First-principles data

[BLYP+D3] GeGaPSe in P3m1: bulk modulus B_0 = 36 GPa
[PBEsol] V6Cr5Zn in Immm: bulk modulus B_0 = 223 GPa
[AM05] CsNa2VSe4 in I-42m: bulk modulus B_0 = 18 GPa
[PBEsol] Mn2Fe4SiGe in P4/mmm: bulk modulus B_0 = 253 GPa
[optB88-vdW] BaCaSbH in P63mc: bulk modulus B_0 = 29 GPa
[PET-MAD-S 1.6 (machine-learned potential)] MgHg2WN4 in I-42m: bulk modulus B_0 = 108 GPa
[PET-MAD-S 1.6 (machine-learned potential)] LuAgO2 in P63/mmc: bulk modulus B_0 = 112 GPa
[GFN1-xTB (tight binding)] Rh8Au in I4/mmm: bulk modulus B_0 = 182 GPa
[PET-MAD-S 1.6 (machine-learned potential)] CaLaSe2 in P4/mmm: bulk modulus B_0 = 65 GPa
[PBEsol] Ti5Se4 in I4/m: bulk modulus B_0 = 94 GPa
[PBEsol] K2NiF4-type Ca2SiO4 in I4/mmm: bulk modulus B_0 = 167 GPa; vs experimental value: Ca2SiO4 (P21/c): bulk modulus 103 GPa (powder)
[LDA] Rb2AgCoCl6 in P-3m1: bulk modulus B_0 = 20 GPa
[r²SCAN] Zr2Ga3 in Cmcm: bulk modulus B_0 = 118 GPa
[PBEsol] Cs3ClBr2 in P-3m1: bulk modulus B_0 = 13 GPa
[PBEsol] WMn2Zn in P4/mmm: bulk modulus B_0 = 214 GPa
[r²SCAN] Ti3Si in Fm-3m: bulk modulus B_0 = 135 GPa
[Stillinger-Weber (force field)] Zn6SSe2Te3 in Pmm2: bulk modulus B_0 = 79 GPa
[EAM (force field)] Au5Cu3 in P4/mmm: bulk modulus B_0 = 140 GPa
[PBEsol] Fe7Ni in Fm-3m (remark: not the ground state; doubtful): bulk modulus B_0 = 226 GPa
[MACE-MPA-0+D3(BJ) (machine-learned potential)] Al2Ge2O7 in C2/m, at 9 GPa: bulk modulus B_0 = 205 GPa
[MACE-MPA-0 (machine-learned potential)] Sr2ZrAu3Sb4 in P-4m2, in the unit cell of Sr2ZrPd3Sb4: bulk modulus B_0 = 93 GPa
[SevenNet-l3i5 (machine-learned potential)] niobium dioxide in C2/m: bulk modulus B_0 = 118 GPa; vs experimental value: NbO2 (tetragonal, I41/a): bulk modulus 235.42 GPa (296 K, adiabatic, Hill average from single-crystal constants, ultrasonic pulse)
[r²SCAN] TiTe3Se in Ama2: bulk modulus B_0 = 32 GPa
[PBEsol] Ta2GaC in R-3m: bulk modulus B_0 = 198 GPa